First-principles data

Bi substituting for S (site 2 of 3) in Cu3PS4 (space group Pmn21) (1 in 16) was studied in hybrid DFT (HSE06), where its computed width of the largest electronic gap close to EF equals 0.777 eV and its computed occupied-unoccupied gap equals 0.000 eV.
Within HISS, BeZn₂STe₂ (space group #186) is found to have a computed width of the largest electronic gap close to EF of 1.861 eV and a computed occupied-unoccupied gap of 1.861 eV.
Sb on the Si site (Sb_Si) in chalcopyrite CdSiP₂ (1 in every 8 substituted) was studied in DFT-LDA, where its computed width of the largest electronic gap close to EF equals 0.965 eV and its computed occupied-unoccupied gap equals 0.000 eV. Experiment gives undoped CdSiP2 (chalcopyrite, I-42d) a band gap of 2.2 eV (0 K).
Within DFT (PBEsol), Zn on the Li site (Zn_Li) in lithium manganese bromide (Li₂MnBr₄) (space group #65) (1 in every 8 substituted) is found to have a computed width of the largest electronic gap close to EF of 1.268 eV and a computed occupied-unoccupied gap of 0.059 eV.
Within hybrid DFT (HSE06), Sb on the S site (Sb_S) in K₂WO₃S (space group #2) (1 in every 4 substituted) is found to have a computed width of the largest electronic gap close to EF of 1.627 eV, a computed occupied-unoccupied gap of 1.332 eV, a total magnetic moment per cell of 1 Bohr magnetons and a maximum atom-resolved spin moment of 0.354 Bohr magnetons.
aluminum vanadium oxide (AlVO₄) (space group #30) was studied in DD-RSH-CAM, where its computed width of the largest electronic gap close to EF equals 4.428 eV and its computed occupied-unoccupied gap equals 4.428 eV.
Pb substituting for Si (site 5 of 5) in Si5GeSn4 (space group C2) (1 in 15) was studied in HISS, where its computed width of the largest electronic gap close to EF equals 0.740 eV and its computed occupied-unoccupied gap equals 0.740 eV.
Within DD-r2SCANH, As on the P site (As_P) in PbBiPO₅ (space group #2) (1 in every 6 substituted) is found to have a computed width of the largest electronic gap close to EF of 5.667 eV and a computed occupied-unoccupied gap of 5.667 eV.
A neutral Fr vacancy defect (Vac_Fr) (6-fold site) in francium lutetium fluoride (Fr₃LuF₆) (space group #87) (calculated in a cell of 30 atoms) was studied in DFT (r2SCAN), where its computed width of the largest electronic gap close to EF equals 6.246 eV and its computed occupied-unoccupied gap equals 0.000 eV.
Within hybrid DFT (HSE06), a neutral Ba vacancy defect (Vac_Ba) in barium hafnium sulfide (BaHfS₃) (space group #63) (calculated in a cell of 30 atoms) is found to have a computed width of the largest electronic gap close to EF of 1.584 eV and a computed occupied-unoccupied gap of 0.000 eV.
Within hybrid DFT (HSE06), a neutral Na vacancy defect (Vac_Na) in sodium cadmium gallium oxide (NaCd₂GaO₄) (space group #121) (calculated in a cell of 40 atoms) is found to have a computed width of the largest electronic gap close to EF of 2.283 eV, a computed occupied-unoccupied gap of 0.000 eV, a total magnetic moment per cell of 1 Bohr magnetons and a maximum atom-resolved spin moment of 0.126 Bohr magnetons.
Within hybrid DFT (HSE06), SnGe₈Si₃ (space group #6) is found to have a computed width of the largest electronic gap close to EF of 0.700 eV and a computed occupied-unoccupied gap of 0.700 eV.
Within MN12-SX, K₂TlSbCl₆ (space group #146) is found to have a computed width of the largest electronic gap close to EF of 3.527 eV and a computed occupied-unoccupied gap of 3.527 eV.
Be₂SeTe (space group #122) was studied in hybrid DFT (HSE06), where its computed width of the largest electronic gap close to EF equals 2.929 eV and its computed occupied-unoccupied gap equals 2.929 eV.
cesium nickel arsenide (Cs₂NiAs₂) (space group #15) was studied in HSE12s (remark: doubtful: the step to a band edge, which was taken from another method's bands, may not hold here), where its computed width of the largest electronic gap close to EF equals 1.888 eV and its computed occupied-unoccupied gap equals 1.888 eV.
Within DD-RSH-CAM, Cs₅Nb₂S₄Br₉ (space group #71) is found to have a computed width of the largest electronic gap close to EF of 4.222 eV and a computed occupied-unoccupied gap of 4.222 eV.
A neutral Zn vacancy defect (Vac_Zn) (site 1 of 2) in cadmium zinc telluride (CdZn₃Te₄) (space group #115) (calculated in a cell of 32 atoms) was studied in DFT (PBEsol), where its computed width of the largest electronic gap close to EF equals 1.030 eV and its computed occupied-unoccupied gap equals 0.000 eV.
Within hybrid DFT (HSE06), Ga on the In site (Ga_In) in HgInPSe (space group #160) (doped with 7.69% gallium) is found to have a computed width of the largest electronic gap close to EF of 0.622 eV and a computed occupied-unoccupied gap of 0.622 eV.
Within GW (G0W0 from PBEsol), Ba2In2O5 (space group C2/m) is found to have a computed width of the largest electronic gap close to EF of 2.939 eV and a computed occupied-unoccupied gap of 2.939 eV. In experiments on Ba2In2O5 (Ima2), the optical gap is 2.94 eV (at an unstated temperature, by diffuse reflectance spectroscopy, on a polycrystal).
Mo substituting for Ga in zinc-blende GaP (space group F-43m) (1 in 16) was studied in hybrid DFT (HSE06), where its computed width of the largest electronic gap close to EF equals 0.827 eV, its computed occupied-unoccupied gap equals 0.000 eV, its total magnetic moment per cell equals 1 Bohr magnetons and its maximum atom-resolved spin moment equals 0.857 Bohr magnetons. Measurements on GaP (F-43m) find a band gap of 2.25 eV (p-type).
Within DFT (r2SCAN), Ge substituting for Nb in ferroelectric LiNbO3 (space group R3c) (1 in 8) is found to have a computed width of the largest electronic gap close to EF of 3.488 eV and a computed occupied-unoccupied gap of 0.000 eV. When LiNbO3 (R3c) is measured, the optical gap is 3.72 eV (single crystal, undoped).
Within DFT (r2SCAN), S on the O site (S_O) (3-fold site) in monoclinic YNbO₄ (1 in every 16 substituted) is found to have a computed width of the largest electronic gap close to EF of 2.889 eV and a computed occupied-unoccupied gap of 2.889 eV. In experiments on undoped YNbO4 (C2/c), the optical gap is 4.4 eV (luminescence excitation spectrum).
A neutral O vacancy defect (Vac_O) (site 4 of 4) in TiSi₃O₈ (space group #47) (calculated in a cell of 36 atoms) was studied in DFT (r2SCAN), where its computed width of the largest electronic gap close to EF equals 2.017 eV and its computed occupied-unoccupied gap equals 0.153 eV.
Br on the I site (Br_I) in a sheet of actinium platinum iodide (AcPtI) (doped with 12.5% bromine) was studied in DFT (PBEsol), where its computed width of the largest electronic gap close to EF equals 0.761 eV and its computed occupied-unoccupied gap equals 0.761 eV.
Within PBEsol+U, barium vanadium oxide (Ba₂V₂O₇) (space group #12) is found to have a computed width of the largest electronic gap close to EF of 3.514 eV and a computed occupied-unoccupied gap of 3.514 eV. As measured, Ba2V2O7 (P-1) has a band gap of 3.09 eV (powder, UV-visible absorption edge).
Within PBE0, a neutral F vacancy defect (Va_F) in indium manganese vanadium fluoride (InMnVF₆) (space group #149) (calculated in a cell of 27 atoms) (remark: doubtful) is found to have a computed width of the largest electronic gap close to EF of 2.168 eV.
Within HISS, Ti on the In site (Ti_In) (site 3 of 3) in indium aluminum arsenide (In₅Al₂As₇) (space group #119) (1 in every 10 substituted) (remark: doubtful) is found to have a computed width of the largest electronic gap close to EF of 1.446 eV.
A neutral S vacancy defect (Vac_S) (site 1 of 6) in magnesium cadmium zinc sulfide (MgCdZn₄S₆) (space group #156) (calculated in a cell of 36 atoms) was studied in DD-r2SCANH, where its computed width of the largest electronic gap close to EF equals 2.988 eV and its computed occupied-unoccupied gap equals 2.988 eV.
mercury rhodium fluoride (HgRhF₆) (space group #148) was studied in PBE0 (remark: doubtful), where its computed width of the largest electronic gap close to EF equals 2.849 eV.
indium aluminum arsenide (In₂AlAs₃) (space group #1) was studied in r2SCANh, where its computed width of the largest electronic gap close to EF equals 1.248 eV and its computed occupied-unoccupied gap equals 1.248 eV.
Within hybrid DFT (HSE06), Sn on the Bi site (Sn_Bi) in CoBiAsO₅ (space group #2) (1 in every 4 substituted) is found to have a computed width of the largest electronic gap close to EF of 1.857 eV, a computed occupied-unoccupied gap of 1.650 eV, a total magnetic moment per cell of 13 Bohr magnetons and a maximum atom-resolved spin moment of 2.706 Bohr magnetons.
Nb on the Ge site (Nb_Ge) in chalcopyrite ZnGeP₂ (1 in every 8 substituted) was studied in optPBE-vdW, where its computed width of the largest electronic gap close to EF equals 0.422 eV and its computed occupied-unoccupied gap equals 0.000 eV. When undoped ZnGeP2 (chalcopyrite, I-42d) is measured, the band gap is 2.2 eV (298 K).